Relaxed structures from a DFT study of Mo on Ba's site in BaTiO3 (P4mm)

They can include metastable forms and reference structures, such as a clean host or a free molecule. Learned potentials proposed many of the starting structures, and made any amorphous part.

A periodic cell (Ba25MoO78Ti26, charge +1, atomic moments summing to 2.8 μB), relaxed in r2SCAN with forces of up to 0.10 eV/Å left:
130
Lattice="11.9159 3.972 0 0 11.9159 -4.1134 3.972 0 12.3402" pbc="T T T"
Ti 5.902 9.929 -2.151
Ti 1.907 9.998 -2.183
Ti 9.902 10.015 -2.169
O 9.95 11.935 -2.071
O 8.018 13.918 -2.055
Ti 9.943 14.008 -2.124
O 1.992 7.924 -2.009
O 5.958 7.94 -2.005
O 4.001 9.938 -2.003
O 7.987 9.916 -2.005
O 11.925 9.928 -2.002
O 2.018 11.917 -1.961
O 5.99 11.92 -1.998
O 11.94 13.889 -1.946
Ba 3.945 3.967 -0.024
Ba 7.878 3.974 -0.013
Ba 3.952 7.949 -0.033
Ba 11.918 7.898 -0.027
Ba 7.929 7.95 -0.022
Ba 3.973 11.912 -0.019
Ba 7.943 11.931 -0.037
Ba 11.919 11.914 -0.019
O 1.99 1.964 0.122
O 5.954 1.981 0.111
O 10.102 5.677 0.104
O 1.984 5.947 0.11
O 5.946 5.965 0.113
O 1.991 9.931 0.133
O 5.97 9.921 0.114
O 9.934 9.941 0.1
O 9.933 13.896 0.107
Ti 1.912 1.929 1.927
Ti 1.974 5.916 1.948
Ti 9.926 9.905 1.932
Ti 5.902 1.983 1.957
Ti 9.958 5.899 1.98
Ti 5.941 5.964 1.951
O 9.941 7.916 2.034
Ti 1.984 9.89 1.961
Ti 5.954 9.932 1.951
Ti 9.925 13.888 1.952
O 4.004 1.978 2.104
O 1.994 3.977 2.106
O 5.97 3.978 2.108
O 7.987 5.95 2.057
O 3.98 5.965 2.109
O 1.981 7.947 2.108
O 5.971 7.94 2.111
O 3.981 9.921 2.105
O 7.952 9.923 2.107
O 11.915 9.92 2.103
O 5.96 11.911 2.102
O 9.934 11.921 2.101
O 11.91 13.908 2.117
O 11.936 5.973 2.165
O 9.935 3.983 2.255
Ba 3.97 3.96 4.077
Ba 7.92 3.981 4.109
Ba 11.932 3.971 4.124
Ba 3.981 7.928 4.071
Ba 7.945 7.946 4.081
Ba 11.912 7.938 4.088
Ba 3.979 11.913 4.054
Ba 7.941 11.91 4.069
Ba 11.893 11.887 4.065
O 1.992 1.987 4.247
O 5.969 1.988 4.223
O 5.96 5.97 4.233
O 9.928 5.976 4.228
O 9.93 9.916 4.23
O 13.904 9.941 4.24
O 9.926 13.902 4.235
O 13.915 13.885 4.218
O 5.929 9.931 4.26
Ti 13.822 13.818 6.039
Ti 5.95 1.998 6.063
Ti 13.899 5.918 6.073
Ti 5.94 5.985 6.076
Ti 9.92 5.957 6.073
Ti 9.934 9.927 6.072
Ti 13.903 9.868 6.079
Ti 5.993 9.988 6.101
Ti 9.881 13.896 6.07
O 3.976 1.998 6.218
O 7.942 1.987 6.226
O 5.955 3.972 6.224
O 9.919 3.985 6.221
O 13.905 3.985 6.237
O 3.97 5.961 6.226
O 7.932 5.987 6.225
O 11.915 5.967 6.231
O 5.895 7.972 6.233
O 9.937 7.956 6.234
O 13.897 7.974 6.223
O 7.944 9.914 6.229
O 11.925 9.964 6.225
O 6.069 11.91 6.209
O 9.921 11.92 6.221
O 11.935 13.886 6.232
O 13.956 11.973 6.258
O 3.954 10.225 6.365
Ba 3.986 3.99 8.192
Ba 7.913 3.97 8.198
Ba 11.887 3.972 8.189
Ba 3.97 8.008 8.203
Ba 7.923 7.955 8.204
Ba 11.883 7.965 8.194
Ba 7.919 11.91 8.213
Ba 11.894 11.921 8.217
O 5.947 5.96 8.346
O 9.92 5.958 8.345
O 13.917 5.979 8.332
O 9.937 9.943 8.345
O 13.907 9.927 8.335
O 14.077 14.198 8.331
O 5.924 1.974 8.373
O 5.959 9.947 8.351
Ti 5.959 1.954 10.215
Ti 5.898 5.999 10.188
Ti 9.856 5.958 10.182
Ti 13.816 6.046 10.154
O 7.955 1.997 10.342
O 5.897 3.911 10.346
O 9.941 3.972 10.337
O 13.845 3.974 10.324
O 7.951 5.931 10.335
O 11.942 5.975 10.345
O 13.962 7.898 10.361
O 3.962 1.688 10.48
Mo 15.294 3.966 11.661

A periodic cell (Ba11MoO36Ti12, charge +1, atomic moments summing to 2.7 μB), relaxed in r2SCAN with forces of up to 0.21 eV/Å left:
60
Lattice="-3.972 -7.944 -4.1134 3.972 -7.944 4.1134 -7.944 3.972 4.1134" pbc="T T T"
Ti -5.851 -6.042 -2.181
O -1.964 -11.95 -1.982
O -3.968 -9.955 -1.969
O -1.968 -7.941 -1.976
O -7.96 -5.945 -2.009
O -3.965 -5.919 -1.952
O -1.959 -3.925 -1.993
O -5.979 -7.932 -1.932
Ba -0.034 -11.937 -0.024
Ba -3.981 -7.943 -0.02
Ba -0.033 -7.94 -0.021
Ba -7.953 -3.983 -0.007
Ba -3.989 -3.981 -0.001
Ba -0.037 -3.948 -0.028
O -1.907 -13.98 0.105
O -2.005 -9.918 0.145
O -9.937 -5.973 0.124
O -5.97 -5.963 0.144
O -1.994 -5.956 0.134
O -5.974 -1.976 0.124
O -1.957 -1.931 0.105
O -5.967 -9.958 0.186
Ti -10.005 -5.873 1.928
Ti -9.942 -2.028 1.935
Ti -1.951 -1.965 1.92
Ti -2.004 -9.973 1.974
Ti 1.883 -9.978 1.966
Ti -5.893 -9.916 2.01
Ti -6.025 -5.972 1.97
Ti -2.052 -5.984 1.961
Ti 1.866 -5.879 1.964
Ti -5.971 -2.012 1.964
O -1.992 -11.903 2.102
O -3.984 -9.932 2.141
O -0.011 -9.926 2.116
O -6.012 -7.966 2.138
O -1.992 -7.917 2.134
O -7.943 -5.953 2.121
O -3.98 -5.962 2.119
O -0.005 -5.94 2.132
O -5.971 -3.953 2.113
O -1.995 -3.932 2.096
O -7.961 -1.981 2.112
O -3.995 -1.944 2.097
O -6.026 0.058 2.127
O 1.965 -7.943 2.2
O -6.037 -11.889 2.305
Ba -3.971 -3.954 3.974
Ba -3.968 -7.927 4.109
Ba -0.01 -7.944 4.113
Ba -0.006 -3.974 4.104
Ba -3.982 -0.011 4.1
O -5.97 -9.894 4.245
O -5.963 -5.935 4.248
O -5.973 -1.989 4.243
O -2.014 -5.899 4.282
Ti -1.894 -5.99 6.116
O -4 -5.712 6.337
O -3.995 -2.189 6.306
Mo -4.112 -3.942 7.231

A periodic cell (Ba11MoO36Ti12, charge +2, net moment 2 μB), relaxed in HSE06 with forces of up to 0.14 eV/Å left:
60
Lattice="-3.972 -7.944 -4.1134 3.972 -7.944 4.1134 -7.944 3.972 4.1134" pbc="T T T"
Ti -5.869 -6.024 -2.172
O -1.928 -11.971 -1.994
O -1.947 -7.929 -1.97
O -7.993 -5.909 -1.981
O -3.952 -5.918 -1.971
O -1.959 -3.926 -1.963
O -3.912 -9.936 -1.859
O -5.948 -7.896 -1.861
Ba -0.052 -11.971 -0.046
Ba -3.982 -7.943 0.006
Ba -7.987 -3.99 -0.034
Ba -4 -3.987 0
O -1.982 -5.975 0.134
O -5.978 -1.987 0.135
O -1.565 -1.57 0.089
O -1.987 -13.98 0.177
O -6.015 -9.992 0.231
O -1.964 -9.93 0.19
O -10.024 -5.956 0.159
O -5.956 -5.945 0.174
Ti -2.041 -5.987 1.92
Ti -10.025 -5.866 1.926
Ti -10.006 -2.062 1.927
Ti -6.05 -1.998 1.926
Ti -1.921 -1.889 1.9
Ti -2.002 -9.985 1.964
Ti -5.931 -9.888 2.012
Ti -6.058 -5.921 1.956
O -1.92 -3.893 1.992
O -3.819 -1.936 1.968
O -1.97 -11.894 2.119
O -4.031 -10 2.129
O -6.035 -8.02 2.126
O -1.991 -7.935 2.129
O -3.929 -5.959 2.114
O 0.063 -5.995 2.087
O -7.924 -5.943 2.097
O -5.94 -3.958 2.112
O -7.893 -1.98 2.118
O -5.976 0.036 2.091
O 0.038 -9.912 2.153
Ba -3.934 -3.938 3.933
Ba -3.964 -7.938 4.056
Ba 0.008 -7.947 4.062
Ba -7.966 -3.963 4.082
Ba 0.008 -3.975 4.057
Ba -7.967 0.014 4.068
Ba -3.973 0.013 4.062
O -5.992 -5.996 4.203
O -5.889 -1.971 4.232
O -5.929 -9.894 4.291
O -1.959 -5.896 4.254
Ti -6.061 -6.076 5.984
Ti -1.889 -6.026 6.047
Ti -6.033 -1.899 6.032
O -4 -5.841 6.219
O -5.83 -3.999 6.226
O -2.283 -4.037 6.467
O -4.023 -2.293 6.469
Mo -4.162 -4.173 7.242

A periodic cell (Ba11MoO36Ti12, charge +1, net moment 3 μB), relaxed in HSE06 with forces of up to 0.19 eV/Å left:
60
Lattice="-3.972 -7.944 -4.1134 3.972 -7.944 4.1134 -7.944 3.972 4.1134" pbc="T T T"
Ti -5.856 -6.042 -2.185
O -1.999 -11.879 -2.051
Ti -2.144 -9.873 -2.149
O -1.941 -7.919 -1.953
O -8.004 -5.897 -1.974
O -3.955 -5.937 -1.978
O -1.99 -3.96 -2.007
O -5.968 -7.879 -1.931
O -3.917 -9.9 -1.823
Ba -0.051 -11.914 -0.053
Ba -8.008 -3.992 -0.061
Ba -4.004 -7.943 0.019
Ba -0.033 -7.949 -0.026
Ba -3.981 -3.991 -0.013
O -5.947 -1.985 0.121
O -1.658 -1.81 0.127
O -1.977 -13.875 0.163
O -5.97 -9.947 0.172
O -1.954 -9.924 0.157
O -1.969 -5.968 0.154
O -5.941 -5.94 0.154
Ti -6.06 -5.96 1.947
Ti -10.016 -2.064 1.902
Ti -6.041 -2.039 1.911
Ti -2.082 -9.997 1.969
Ti -6.091 -9.896 1.975
Ti -2.043 -6.028 1.963
O -7.917 -5.946 2.038
O -3.827 -1.981 2.018
Ti -1.976 -1.996 1.955
O -1.935 -11.871 2.132
O -3.943 -9.979 2.119
O -7.91 -9.783 2.1
O -5.92 -7.93 2.125
O -1.97 -7.92 2.133
O 0.131 -6.033 2.107
O -3.889 -5.932 2.124
O -5.929 -3.947 2.106
O -1.885 -3.904 2.07
O -7.885 -1.982 2.084
O -5.902 0.014 2.108
O 0.106 -9.871 2.152
Ba -3.96 -3.974 4.033
Ba -3.983 -7.96 4.056
Ba 0.09 -7.971 4.054
Ba 0.014 -3.988 4.075
Ba -7.963 -0.081 4.079
Ba -3.979 -0.004 4.067
O -5.96 -9.922 4.249
O -5.978 -5.945 4.214
O -1.931 -5.947 4.214
O -5.905 -2.017 4.248
O -6.25 2.145 4.232
Ti -6.036 -6.061 6.012
Ti -1.879 -6.06 6.004
Ti -5.961 -1.958 6.057
O -3.953 -6.038 6.189
O -5.617 -3.977 6.356
O -2.273 -3.992 6.357
Mo -3.954 -4.596 7.52

A periodic cell (Ba11MoO36Ti12, net moment 4 μB), relaxed in HSE06 with forces of up to 0.14 eV/Å left:
60
Lattice="-3.972 -7.944 -4.1134 3.972 -7.944 4.1134 -7.944 3.972 4.1134" pbc="T T T"
Ti -5.884 -6.024 -2.219
O -5.996 -7.945 -1.982
O -4.079 -5.901 -1.974
O -4.004 -9.973 -1.948
O -1.973 -8.039 -1.869
Ba -3.979 -7.92 -0.059
Ba -7.91 -3.979 -0.047
Ba -3.98 -3.954 -0.045
Ba -0.02 -3.929 -0.02
O -2.034 -13.887 0.118
O -2.007 -9.967 0.122
O -5.992 -9.884 0.148
O -1.997 -5.931 0.101
O -10.118 -5.686 0.098
O -5.959 -1.968 0.129
O -2.016 -1.988 0.137
O -5.978 -5.987 0.161
Ti -1.953 -9.962 1.921
Ti -5.89 -9.838 1.934
Ti -2.04 -5.954 1.923
Ti -6.025 -5.923 1.946
Ti -5.982 -2.021 1.934
Ti -1.977 -1.935 1.904
Ti -10.024 -5.856 1.957
Ti -9.958 -2.027 1.987
O -5.901 -11.921 2.075
O -2.048 -11.881 2.118
O -0.029 -9.954 2.087
O -4.013 -9.888 2.126
O -9.881 -7.97 2.058
O -1.986 -7.941 2.078
O 1.852 -7.937 2.086
O -7.935 -5.956 2.073
O -3.969 -5.994 2.093
O -0.008 -5.934 2.095
O -5.941 -3.985 2.084
O -2.022 -3.985 2.106
O -7.882 -2.012 2.085
O -4 -1.955 2.11
O -6.036 0.046 2.146
O -4.042 1.95 2.127
O -6.025 -7.985 2.168
Ba 0.025 -7.962 4.043
Ba -3.964 -3.955 4.033
Ba -0.005 -3.986 4.045
Ba -7.978 -7.997 4.059
Ba -3.984 -7.957 4.077
Ba -7.948 -3.973 4.092
Ba -4.013 -0.001 4.08
O -6.152 -10.243 4.183
O -2.013 -5.998 4.23
O -5.937 -5.932 4.236
O -5.941 -2.003 4.255
Ti -1.911 -6.054 6.022
Ti -5.968 -5.933 6.049
Ti -6.028 -2.022 6.066
O -5.891 -7.846 6.178
O -3.979 -5.657 6.346
O -3.967 -2.282 6.352
Mo -3.374 -3.951 7.507

A periodic cell (Ba11MoO36Ti12), relaxed in HSE06 with forces of up to 0.11 eV/Å left:
60
Lattice="-3.972 -7.944 -4.1134 3.972 -7.944 4.1134 -7.944 3.972 4.1134" pbc="T T T"
Ti -5.879 -5.998 -2.185
O -1.927 -11.959 -1.969
O -7.979 -5.921 -1.969
O -3.974 -5.927 -1.96
O -1.98 -4.028 -1.973
O -3.934 -9.941 -1.91
O -1.93 -7.952 -1.949
O -5.966 -7.914 -1.912
Ba -3.962 -11.885 -0.036
Ba -3.976 -7.944 -0.015
Ba -7.998 -3.98 -0.027
Ba -3.967 -3.972 -0.021
O -1.722 -1.732 0.02
O -1.977 -5.984 0.134
O -5.981 -1.98 0.115
O -2.026 -13.89 0.178
O -6.004 -9.955 0.222
O -1.985 -9.93 0.182
O -9.923 -5.995 0.173
O -5.952 -5.955 0.187
Ti -2.011 -5.985 1.921
Ti -10.013 -5.835 1.933
Ti -10.005 -1.964 1.922
Ti -6.031 -1.973 1.914
Ti -1.927 -1.889 1.856
Ti -1.898 -9.976 1.979
Ti -5.932 -9.9 2.017
Ti -6.021 -5.903 1.982
O -1.939 -3.896 2.007
O -3.84 -1.953 1.982
O -1.992 -11.911 2.145
O -4.083 -10.008 2.143
O -0.042 -9.945 2.138
O -1.998 -7.929 2.131
O -3.93 -5.959 2.108
O -7.895 -5.939 2.145
O -0.002 -5.924 2.103
O -5.929 -3.953 2.096
O -7.878 -1.988 2.107
O -5.902 -0.022 2.097
O -6.032 -8.009 2.151
O 1.854 -7.876 2.19
Ba -3.914 -3.915 3.902
Ba -7.948 -7.945 4.099
Ba -3.982 -7.922 4.066
Ba -0.011 -7.929 4.083
Ba -7.938 -3.971 4.092
Ba -7.948 -0.011 4.091
Ba -3.957 0.011 4.085
O -5.887 -5.899 4.229
O -5.92 -1.967 4.247
O -5.939 -9.899 4.272
O -1.957 -5.922 4.261
Ti -1.898 -6.02 6.063
Ti -5.874 -5.904 6.084
Ti -6.023 -1.893 6.06
O -3.885 -6.11 6.296
O -2.277 -4.065 6.376
O -4.07 -2.291 6.383
Mo -4.258 -4.269 7.039

A periodic cell (Ba11MoO36Ti12, net moment 2 μB), relaxed in HSE06:
60
Lattice="-3.972 -7.944 -4.1134 3.972 -7.944 4.1134 -7.944 3.972 4.1134" pbc="T T T"
Ti -5.899 -6.005 -2.185
O -1.943 -11.946 -1.97
O -1.934 -7.956 -1.952
O -7.974 -5.929 -1.962
O -3.983 -5.942 -1.969
O -2.004 -4.047 -1.953
O -3.935 -9.929 -1.913
O -5.968 -7.916 -1.912
Ba -0.026 -11.94 -0.026
Ba -7.926 -7.927 -0.028
Ba -3.982 -7.946 -0.01
Ba -7.995 -3.982 -0.02
Ba -4 -4 -0.007
O -1.703 -1.698 0.019
O -1.98 -5.987 0.129
O -5.981 -1.983 0.119
O -2.048 -13.888 0.174
O -6.011 -9.968 0.228
O -1.986 -9.93 0.184
O -9.923 -6.001 0.166
O -5.948 -5.956 0.191
Ti -2.006 -5.994 1.919
Ti -10.018 -5.845 1.931
Ti -10.015 -1.977 1.927
Ti -6.033 -1.965 1.92
Ti -1.935 -1.896 1.856
Ti -1.924 -9.987 1.978
Ti -5.926 -9.89 2.025
Ti -6.033 -5.911 1.995
O -1.938 -3.886 1.998
O -3.837 -1.959 1.979
O -2.005 -11.913 2.142
O -4.062 -9.994 2.146
O -6.013 -8.001 2.148
O -1.995 -7.921 2.136
O 1.94 -7.889 2.123
O -3.919 -5.95 2.117
O -7.9 -5.943 2.138
O 0.012 -5.934 2.092
O -5.925 -3.958 2.112
O -7.875 -1.99 2.118
O -5.906 -0.018 2.09
O -0.057 -9.961 2.153
Ba -3.92 -3.92 3.896
Ba -3.976 -7.92 4.068
Ba 0.007 -7.927 4.063
Ba -7.938 -3.971 4.094
Ba 0.007 -3.945 4.069
Ba -7.943 0.002 4.083
O -5.922 -5.94 4.2
O -5.896 -1.957 4.241
O -5.928 -9.895 4.276
O -1.95 -5.905 4.263
Ti -5.969 -6 6.057
Ti -1.904 -6.003 6.063
Ti -5.999 -1.896 6.056
O -3.9 -6.058 6.246
O -2.223 -4.041 6.404
O -4.04 -2.198 6.429
Mo -4.213 -4.239 7.113

A periodic cell (Ba11MoO36Ti12, charge +2, net moment 2 μB), relaxed in DD-RSH-CAM with forces of up to 0.13 eV/Å left:
60
Lattice="-3.972 -7.944 -4.1134 3.972 -7.944 4.1134 -7.944 3.972 4.1134" pbc="T T T"
Ti -5.87 -6.029 -2.176
O -1.95 -7.93 -1.972
O -8.001 -5.914 -1.978
O -3.955 -5.918 -1.969
O -1.965 -3.919 -1.975
O -3.909 -9.933 -1.864
O -5.942 -7.894 -1.864
Ba -0.057 -11.971 -0.045
Ba -3.984 -7.945 0.012
Ba -7.983 -3.993 -0.03
Ba -4.005 -3.989 0.002
O -1.984 -5.978 0.133
O -5.976 -1.983 0.141
O -1.576 -1.583 0.081
O -1.992 -13.971 0.184
O -1.972 -9.933 0.201
O -10.018 -5.962 0.162
O -5.957 -5.95 0.188
O -6.011 -9.992 0.263
Ti -2.042 -5.991 1.915
Ti -10.032 -5.866 1.919
Ti -10.016 -2.065 1.923
Ti -6.062 -1.996 1.924
Ti -1.914 -1.883 1.875
Ti -2.001 -9.991 1.966
Ti -5.926 -9.883 2.028
Ti -6.066 -5.916 1.963
O -1.913 -3.892 1.986
O -3.799 -1.934 1.964
O -1.971 -11.893 2.122
O -4.026 -9.996 2.144
O 0.039 -9.914 2.143
O -9.872 -8.008 2.115
O -6.032 -8.02 2.138
O -1.99 -7.929 2.128
O -3.918 -5.952 2.114
O 0.068 -5.996 2.083
O -7.923 -5.941 2.098
O -5.939 -3.955 2.11
O -7.892 -1.983 2.114
O -5.977 0.036 2.092
Ba -3.921 -3.928 3.915
Ba 0.005 -3.971 4.049
Ba -3.964 -7.934 4.058
Ba 0.009 -7.945 4.061
Ba -7.97 -3.965 4.083
Ba -7.97 0.01 4.068
Ba -3.964 0.008 4.057
O -5.991 -5.99 4.201
O -5.889 -1.974 4.233
O -5.933 -9.9 4.292
O -1.959 -5.897 4.268
Ti -6.063 -6.075 5.976
Ti -1.888 -6.027 6.049
Ti -6.034 -1.9 6.023
O -4.006 -5.829 6.224
O -5.817 -4.002 6.228
O -2.293 -4.044 6.467
O -4.027 -2.302 6.465
Mo -4.157 -4.167 7.229

A periodic cell (Ba11MoO36Ti12, charge +1, net moment 3 μB), relaxed in DD-RSH-CAM with forces of up to 0.19 eV/Å left:
60
Lattice="-3.972 -7.944 -4.1134 3.972 -7.944 4.1134 -7.944 3.972 4.1134" pbc="T T T"
Ti -2.142 -9.868 -2.154
Ti -5.853 -6.036 -2.187
O -1.999 -11.878 -2.047
O -1.95 -7.919 -1.956
O -8.016 -5.904 -1.979
O -3.955 -5.937 -1.984
O -1.988 -3.962 -2.016
O -5.965 -7.88 -1.935
O -3.922 -9.9 -1.827
Ba -0.056 -11.911 -0.056
Ba -8.006 -3.996 -0.062
Ba -4.006 -7.941 0.023
Ba -0.034 -7.943 -0.028
Ba -3.977 -3.993 -0.01
O -5.943 -1.989 0.121
O -1.659 -1.815 0.13
O -1.978 -13.874 0.172
O -5.971 -9.945 0.195
O -1.962 -9.922 0.169
O -1.967 -5.968 0.166
O -5.943 -5.943 0.165
Ti -6.058 -5.956 1.949
Ti -10.017 -2.064 1.895
Ti -6.034 -2.038 1.902
Ti -1.961 -1.983 1.944
Ti -2.081 -9.99 1.972
Ti -6.09 -9.891 1.984
Ti -2.037 -6.021 1.966
O -7.916 -5.943 2.041
O -3.822 -1.977 2.019
O -1.941 -11.874 2.13
O -3.94 -9.978 2.125
O 0.112 -9.879 2.143
O -7.915 -9.79 2.105
O -5.93 -7.933 2.129
O -1.97 -7.92 2.132
O 0.135 -6.029 2.11
O -3.885 -5.936 2.124
O -5.927 -3.947 2.101
O -1.89 -3.901 2.069
O -7.879 -1.986 2.078
O -5.908 0.011 2.099
Ba 0.094 -7.971 4.046
Ba -3.959 -3.966 4.025
Ba -3.983 -7.962 4.053
Ba 0.01 -3.985 4.071
Ba -7.96 -0.086 4.08
Ba -3.979 -0.005 4.063
O -5.977 -5.947 4.215
O -1.935 -5.95 4.217
O -6.253 2.146 4.246
O -5.962 -9.927 4.25
O -5.904 -2.015 4.26
Ti -6.034 -6.063 6.003
Ti -1.884 -6.064 5.996
Ti -5.95 -1.951 6.058
O -3.955 -6.038 6.194
O -5.62 -3.987 6.353
O -2.276 -3.999 6.358
Mo -3.958 -4.595 7.517

A periodic cell (Ba11MoO36Ti12), relaxed in DD-RSH-CAM with forces of up to 0.15 eV/Å left:
60
Lattice="-3.972 -7.944 -4.1134 3.972 -7.944 4.1134 -7.944 3.972 4.1134" pbc="T T T"
Ti -5.888 -6.002 -2.189
O -1.935 -11.97 -1.969
O -1.936 -7.956 -1.95
O -7.989 -5.929 -1.967
O -3.98 -5.925 -1.958
O -1.985 -4.031 -1.975
O -3.932 -9.938 -1.92
O -5.965 -7.916 -1.921
Ba -3.978 -7.946 -0.004
Ba -7.995 -3.982 -0.023
Ba -3.971 -3.978 -0.02
O -1.75 -1.761 0.014
O -1.978 -5.986 0.14
O -5.976 -1.979 0.119
O -2.031 -13.887 0.18
O -6.001 -9.953 0.247
O -1.992 -9.932 0.194
O -9.921 -5.997 0.176
O -5.952 -5.962 0.204
Ti -1.924 -1.889 1.833
Ti -2.007 -5.986 1.921
Ti -10.013 -5.839 1.929
Ti -10.016 -1.966 1.916
Ti -6.031 -1.972 1.911
Ti -1.904 -9.976 1.982
Ti -5.927 -9.893 2.03
Ti -6.017 -5.901 1.989
O -1.932 -3.894 2.003
O -3.828 -1.947 1.981
O -1.993 -11.909 2.142
O -0.051 -9.944 2.137
O -1.993 -7.924 2.132
O -3.92 -5.955 2.112
O -7.886 -5.939 2.144
O 0.001 -5.929 2.103
O -5.924 -3.953 2.097
O -7.871 -1.991 2.1
O -5.907 -0.022 2.097
O -4.082 -10.008 2.157
O -6.029 -8.005 2.163
O 1.871 -7.886 2.18
Ba -3.903 -3.902 3.878
Ba -7.947 -7.939 4.1
Ba -3.986 -7.921 4.064
Ba -0.013 -7.922 4.081
Ba -7.937 -3.974 4.086
Ba 0.003 -3.943 4.073
Ba -7.947 -0.021 4.087
Ba -3.954 0.008 4.082
O -5.879 -5.89 4.247
O -5.939 -9.896 4.273
O -1.963 -5.926 4.278
O -5.921 -1.97 4.257
Ti -1.907 -6.017 6.065
Ti -5.879 -5.903 6.09
Ti -6.022 -1.901 6.057
O -3.897 -6.093 6.285
O -2.265 -4.066 6.363
O -4.07 -2.277 6.369
Mo -4.234 -4.246 7.022

A periodic cell (Ba11MoO36Ti12, net moment 2 μB), relaxed in DD-RSH-CAM with forces of up to 0.12 eV/Å left:
60
Lattice="-3.972 -7.944 -4.1134 3.972 -7.944 4.1134 -7.944 3.972 4.1134" pbc="T T T"
Ti -5.909 -6.04 -2.212
O -1.977 -11.916 -1.997
O -3.954 -9.93 -1.983
O -6.001 -7.91 -1.991
O -3.992 -5.96 -1.984
O -7.985 -5.928 -1.984
O -1.993 -4.109 -2
O -1.943 -7.965 -1.948
Ba -3.994 -7.94 -0.051
Ba -0.028 -11.908 -0.018
Ba -7.966 -3.99 -0.038
Ba -4.003 -4.01 -0.04
O -2.028 -13.88 0.149
O -9.911 -5.946 0.147
O -5.969 -1.983 0.141
O -2.001 -1.997 0.08
O -5.982 -9.901 0.209
O -2.022 -9.932 0.161
O -5.953 -5.966 0.194
O -1.976 -5.984 0.155
Ti -2.051 -6.028 1.941
Ti -10.058 -5.846 1.914
Ti -10.025 -1.995 1.905
Ti -6.024 -2.026 1.928
Ti -2.011 -1.989 1.865
Ti -1.946 -9.994 1.953
Ti -5.907 -9.82 1.991
Ti -6.051 -5.939 1.997
O -2.008 -11.899 2.124
O -4.04 -9.951 2.149
O -0.096 -9.925 2.113
O -2.006 -7.913 2.137
O 0.075 -5.996 2.114
O -7.888 -5.945 2.132
O -3.9 -5.941 2.12
O -5.928 -3.954 2.111
O -1.939 -3.919 2.092
O -7.869 -2.013 2.113
O -3.908 -1.98 2.076
O -5.931 0.001 2.105
O -5.96 -7.941 2.153
O -7.926 -9.944 2.294
Ba -3.95 -3.945 3.926
Ba 0.021 -7.964 4.051
Ba -3.988 -7.939 4.091
Ba -7.952 -3.981 4.094
Ba -0.018 -3.955 4.086
Ba -7.972 -0.008 4.074
Ba -3.967 0.01 4.079
O -5.923 -5.939 4.211
O -5.944 -9.955 4.255
O -1.98 -5.959 4.275
O -5.911 -1.971 4.276
Ti -1.921 -6.077 6.069
Ti -5.952 -6.014 6.088
Ti -6.008 -1.858 6.074
O -2.177 -3.96 6.292
O -5.715 -3.911 6.309
O -3.883 -5.948 6.37
Mo -3.945 -3.977 7.144

A periodic cell (Ba11MoO36Ti12, net moment 4 μB), relaxed in DD-RSH-CAM with forces of up to 0.18 eV/Å left:
60
Lattice="-3.972 -7.944 -4.1134 3.972 -7.944 4.1134 -7.944 3.972 4.1134" pbc="T T T"
Ti -2.098 -9.832 -2.166
Ti -5.893 -6.03 -2.231
O -3.994 -9.971 -1.954
O -5.997 -7.939 -1.99
O -4.087 -5.899 -1.984
O -1.973 -8.044 -1.874
Ba -3.987 -7.92 -0.062
Ba -7.906 -3.982 -0.049
Ba -3.989 -3.96 -0.049
Ba -0.027 -3.929 -0.026
O -2.043 -13.883 0.115
O -2.011 -9.965 0.139
O -1.999 -5.931 0.098
O -10.112 -5.693 0.099
O -5.951 -1.968 0.149
O -2.023 -1.99 0.141
O -5.985 -9.885 0.173
O -5.977 -5.988 0.18
Ti -1.966 -9.964 1.921
Ti -2.043 -5.96 1.913
Ti -5.995 -2.021 1.942
Ti -2.003 -1.938 1.899
Ti -5.883 -9.836 1.952
Ti -6.024 -5.922 1.953
Ti -9.968 -2.024 1.99
O -5.898 -11.927 2.072
O -2.045 -11.878 2.112
O -4.004 -9.888 2.134
O -0.021 -9.944 2.086
O -9.889 -7.964 2.053
O -1.987 -7.933 2.077
O 1.857 -7.929 2.083
O -7.926 -5.957 2.076
O -3.963 -5.988 2.097
O -0.009 -5.931 2.086
O -5.938 -3.979 2.088
O -2.011 -3.984 2.103
O -7.873 -2.011 2.086
O -3.978 -1.959 2.112
O -6.026 0.044 2.146
O -4.039 1.95 2.125
O -6.016 -7.986 2.176
Ba 0.014 -7.962 4.038
Ba -3.963 -3.958 4.032
Ba -0.007 -3.98 4.04
Ba -7.985 -7.993 4.055
Ba -3.977 -7.95 4.076
Ba -7.956 -3.979 4.087
Ba -4.005 -0.005 4.083
O -6.146 -10.247 4.164
O -2.01 -5.997 4.238
O -5.936 -5.928 4.247
O -5.939 -2.004 4.261
Ti -1.908 -6.053 6.022
Ti -5.978 -5.935 6.05
Ti -6.033 -2.032 6.064
O -5.897 -7.844 6.178
O -3.975 -5.662 6.341
O -3.962 -2.28 6.35
Mo -3.363 -3.947 7.5
